Simulation summary

AgAu<sub>2</sub>Co<sub>3</sub>Pb<sub>2</sub> (space group Amm2, no. 38) was studied in DFT (r2SCAN), where its formation energy equals 0.33 eV/atom.
V3WC4 (space group P4/mmm) was studied in MACE-MPA-0 (machine-learned potential), where its volume equals 9.4 Å^3/atom.
Within DFT (r2SCAN), CaInSn (space group P6<sub>3</sub>/mmc, no. 194) (at 1 GPa) is found to have a density of states within about 0.2 eV of the Fermi energy of 0.309 states/eV per atom.
Within DFT-PBEsol, OSZn<sub>2</sub> (space group I-42d, no. 122) is found to have a formation energy of -1.10 eV/atom.
Within hybrid DFT (HSE06), CeSn (space group Pm-3m, no. 221) is found to have a magnetization M of 0.62 μ_B/atom.
C<sub>3</sub>N<sub>6</sub>Y<sub>2</sub> (space group C2/m, no. 12) was studied in DFT (r2SCAN), where its electron effective mass equals 0.80 m_e.
Within DFT (r2SCAN), Nb2WIrO8 (space group Imm2) is found to have a volume of 11.5 Å^3/atom.
FeMgPd<sub>6</sub> (space group P4/mmm, no. 123) (+2% biaxial strain in the (001) plane, other dimensions held) was studied in DFT (r2SCAN), where its density of states within about 0.2 eV of the Fermi energy equals 0.760 states/eV per atom, its spin polarisation in the vicinity of the Fermi level equals -31.03 % and its largest single-site spin moment (m<sub>max</sub>) equals 3.484 μ_B.
Y5Pb2O12 (space group C2/m) was studied in SevenNet-0 (machine-learned potential), where its formation energy equals -2.59 eV/atom.
MnP-type PRu (at 8 GPa) was studied in DFT (r2SCAN), where its cell length a equals 5.467 Å, its lattice constant b equals 3.116 Å, its c-axis lattice parameter equals 6.101 Å, its volumetric mass density equals 8.439 g/cm³, its average nearest-neighbor distance ⟨d<sub>NN</sub>⟩ equals 2.322 Å and its shortest P–X distance (X in the first shell) equals 2.322 Å. Measurements on PRu (Pnma) at ambient pressure find a density of 8.194 g/cm³ (x-ray). Measurements on PRu (orthorhombic Pnma) find a = 5.524, c = 6.128 Å (300 K, powder XRD, on the paper's own axes).
Within DFT-PBEsol, C<sub>6</sub>H<sub>28</sub>N<sub>6</sub>S<sub>6</sub>Ge<sub>2</sub> (space group P-1, no. 2) (on the lattice of C6H28N6S6Sn2) is found to have an average nearest-neighbor distance ⟨d<sub>NN</sub>⟩ of 1.266 Å and an average distance from the Ge site to its 4 nearest neighbors of 2.240 Å.
Co<sub>6</sub>NbV (space group P-6m2, no. 187) was studied in WC (remark: doubtful: it includes the strain energy of another functional's geometry), where its formation energy equals -0.19 eV/atom.
Within r²SCAN+D3(BJ), CCl3F3Si (space group C2/m) (remark: doubtful) is found to have an electron effective mass of 2.13 m_e.
CrNi<sub>6</sub>Sn (space group P4/mmm, no. 123) (-1% uniaxial strain along [001]) was studied in DFT (LDA), where its magnetization M equals 0.22 μ_B/atom.
Within DFT-PBEsol, Pd<sub>5</sub>Si (space group P-62m, no. 189) is found to have a density of states within about 0.2 eV of the Fermi energy of 0.724 states/eV per atom.
YbZn (space group Pm-3m, no. 221) (on the lattice of YbPt) was studied in rVV10 (remark: doubtful: the average over energy may be far from the value at the Fermi level itself, and can even change the other way), where its density of states within about 0.2 eV of the Fermi energy equals 1.506 states/eV per atom.
Within GW (G0W0@r²SCAN), F<sub>4</sub>Si (space group C2/c, no. 15) is found to have a theoretical E<sub>g</sub> (direct) of 13.21 eV.
Within DFT (r2SCAN), Ir<sub>3</sub>Ni<sub>2</sub>Pd<sub>2</sub> (space group R3m, no. 160) is found to have a density of states within about 0.2 eV of the Fermi energy of 1.205 states/eV per atom.
In2Al5As4Sb3 (space group R3m) was studied in PET-OMat-S (machine-learned potential), where its formation energy equals -0.25 eV/atom.
AlCo<sub>5</sub>Cu (space group I4mm, no. 107) (-0.8% biaxial strain in the (001) plane) was studied in EV93, where its density of states within about 0.2 eV of the Fermi energy equals 1.030 states/eV per atom, its spin polarisation in the vicinity of the Fermi level equals -66.03 % and its largest single-site spin moment (m<sub>max</sub>) equals 1.724 μ_B.
Within BEEF-vdW, Heusler Co<sub>2</sub>FeGa is found to have a magnetization M of 1.26 μ_B/atom. In experiments on it, the saturation moment per atom is 1.29 μB (at 4.2 or 5 K).
Within DFT (LDA), α-HgS (at 1.5 GPa) is found to have a volume of 19.8 Å^3/atom. In the lab, HgS (P3221) at ambient pressure shows a volume of 23.55 Å³/atom (diffraction).
AlGaN<sub>7</sub>Sc<sub>5</sub> (space group R3m, no. 160) was studied in PET-OMat-S (machine-learned potential), where its wavenumber of the lowest-lying optical phonon at the Brillouin zone centre (negative if imaginary) equals 67.30 cm^-1.
Mn<sub>3</sub>Se<sub>2</sub>Sn<sub>2</sub> (space group R-3m, no. 166) (on the lattice of Mn3Sn2S2) was studied in PBEsol+DMFT, where its theoretical bandgap equals 0.00 eV.